Computed values

hexagonal ordered MnSb0.5As0.5 (#187) was studied in PBE, where its average volume per atom equals 18 Å3/atom. trigonal Ba1 Mg2 P2 (#164) (+0.75% biaxial strain in the (0001) plane) was studied in HSE06@PBE, where its theoretical bandgap energy equals 1.8 eV. A 2D slab of Sb2 Se2 Te1 (+0.75% uniaxial strain in its plane, at right angles to a shortest lattice vector) was studied in r²SCAN+D4, where its electron effective mass m* equals 0.12 m_0. Within PET-MAD-S 1.6+D3(BJ) (machine-learned potential), β-silicon carbide is found to have a Hill-averaged shear modulus GH of 174.2 GPa, a VRH Young's modulus of 408.3 GPa, an elastic stiffness coefficient c11 of 359.8 GPa, an elastic stiffness coefficient c12 of 131.7 GPa, an elastic stiffness coefficient c44 of 231.3 GPa and a Poisson's ratio (Hill) of 0.172. When SiC (F-43m) is measured, the shear modulus is 168.3 GPa (β, cubic), the Young's modulus is 390 GPa (β, zincblende, approximate), the C11 is 390 GPa (cubic), the C12 is 142 GPa (zinc blende (3C, beta), quoted earlier experiment), the C44 is 256 GPa (β, single crystal, 298 K) and the Poisson's ratio is 0.17 (β). In2Ga2SeTe3 (Pmm2) (at 3 GPa) was studied in PBE+D3, where its density of electronic states g(E) within roughly 0.2 eV on either side of the Fermi level equals 0.383 states/eV per atom. Within PBE0@PBE, rhombohedral sodium lutetium sulfide (#166) is found to have a theoretical bandgap energy of 4.1 eV. rhombohedral alumina (#160) (-3% biaxial strain in the (0001) plane) was studied in PBE0@PBE, where its theoretical lowest direct bandgap equals 7.006 eV. Experiment gives unstrained Al2O3 (α, R-3c) a band gap of 8.7 eV (single crystal). tetragonal Ba1 O6 Sn1 Ti2 (#123) was studied in PBE+U, where its average volume per atom equals 13 Å3/atom. Within r2SCAN, trigonal ordered SnSe0.5Te1.5 (#156) is found to have a density of electronic states g(E) within roughly 0.2 eV on either side of the Fermi level of 0.500 states/eV per atom. monoclinic ordered Si0.5Ge0.5 (#12) (-0.75% biaxial strain in the (100) plane) was studied in PBEsol, where its hole eff. mass (directional harmonic avg.) equals 0.129 m_0. Within PET-OMAD-S (machine-learned potential), orthorhombic Pt2 Si1 Ti1 (#26) is found to have an average volume per atom of 15 Å3/atom. Within LDA, orthorhombic germanium monoxide (#64) is found to have an electron effective mass m* of 0.38 m_0.